Calculated properties

Calculations on BaHgO₂ [R3̄m, #166] ((0001) biaxial strain, ε = -0.5%) with r²SCAN yield a volume per atom of 23.8 Å^3/atom. In experiments on unstrained BaHgO2 (P6322), the volume is 20.59 Å³/atom (diffraction).
With WC, we obtain for zinc-blende boron phosphide (uniaxial strain ε = -0.75% along [111]) a volume per atom of 11.7 Å^3/atom. Measurements on unstrained BP (F-43m) find a volume of 11.77 Å³/atom (diffraction).
Calculations on Ba₂ZnN₂ [I4/mmm, #139] with PET-OMat-S (machine-learned potential) yield a volume per atom of 23.2 Å^3/atom. As measured, it has a volume of 22.51 Å³/atom (diffraction).
With PET-MAD-S 1.6 (machine-learned potential), we obtain for LiZnN (lithium zinc nitride) [F4̄3m, #216] (external pressure of 15 GPa) a volume per atom of 8.7 Å^3/atom. Experimentally, LiZnN (F-43m) at ambient pressure has a volume of 9.67 Å³/atom (diffraction).
Calculations on InBr (indium(I) bromide) [Cmcm, #63] with PET-OMat-S (machine-learned potential) yield a volume per atom of 34.1 Å^3/atom. In the lab, it shows a volume of 32.67 Å³/atom (diffraction).
Calculations on anti-CdI2-type silver subfluoride with r²SCAN yield a volume per atom of 14.8 Å^3/atom. As measured, Ag2F (P-3m1) has a volume of 14.56 Å³/atom (diffraction).
Calculations on Nb₂ZrCN₂ [P3m1, #156] with GGA-PBEsol yield a volume per atom of 11.1 Å^3/atom.
With LDA, we obtain for C54-titanium disilicide (external pressure of 8 GPa) a volume per atom of 12.9 Å^3/atom. When TiSi2 (Fddd) at ambient pressure is measured, the volume is 14.14 Å³/atom (diffraction).